Calculated properties

- Hf2ZrRuN4 [Pmmm, no. 47]: PET-OMat-S (machine-learned potential) (remark: without LO-TO splitting) highest phonon wavenumber at q = 0 (without LO–TO splitting) 600 cm⁻¹
- InAlNSb [R3m, no. 160]: PET-MAD-S 1.6 (machine-learned potential) (remark: without LO-TO splitting) highest phonon wavenumber at q = 0 (without LO–TO splitting) 683 cm⁻¹
- MoReS4, 2D sheet, biaxial in-plane strain ε = +3%: LDA (remark: without LO-TO splitting) highest phonon wavenumber at q = 0 (without LO–TO splitting) 424 cm⁻¹
- Cu2AuIn2 [P3m1, no. 156]: PET-OMat-S (machine-learned potential) (remark: without LO-TO splitting) highest phonon wavenumber at q = 0 (without LO–TO splitting) 193 cm⁻¹
- PdNi3Sn2Si2 [Pm]: PET-OMat-S (machine-learned potential) (remark: without LO-TO splitting) highest phonon wavenumber at q = 0 (without LO–TO splitting) 351 cm⁻¹
- Fe3Co10Pd [P3m1, no. 156]: EAM (force field) (remark: without LO-TO splitting) highest phonon wavenumber at q = 0 (without LO–TO splitting) 310 cm⁻¹
- ferroelectric LiNbO3: PBEsol (remark: without LO-TO splitting) highest phonon wavenumber at q = 0 (without LO–TO splitting) 877 cm⁻¹ [observed: LiNbO3 (R-3): highest zone-centre phonon 738 cm⁻¹ (powder, Raman scattering)]
- TiWCu2 [P4/mmm, no. 123]: MACE-MPA-0 (machine-learned potential) (remark: without LO-TO splitting) highest phonon wavenumber at q = 0 (without LO–TO splitting) 198 cm⁻¹
- rock-salt CaSe [Fm-3m], +1.2% uniaxial strain along [111]: PBEsol (remark: without LO-TO splitting) highest phonon wavenumber at q = 0 (without LO–TO splitting) 181 cm⁻¹ [observed: unstrained CaSe (Fm-3m): highest zone-centre phonon 168 cm⁻¹ (single crystal, infrared reflection)]
- YSc2InN4 [I4/mmm, no. 139]: PBE (remark: without LO-TO splitting) highest phonon wavenumber at q = 0 (without LO–TO splitting) 525 cm⁻¹
- Al4SbP3 [P-43m], +2% uniaxial strain along [001], other dimensions held: AM05 (remark: without LO-TO splitting) highest phonon wavenumber at q = 0 (without LO–TO splitting) 394 cm⁻¹
- ZnSe: PBEsol (remark: without LO-TO splitting) highest phonon wavenumber at q = 0 (without LO–TO splitting) 212 cm⁻¹ [observed: highest zone-centre phonon 207 cm⁻¹ (zincblende, Raman scattering)]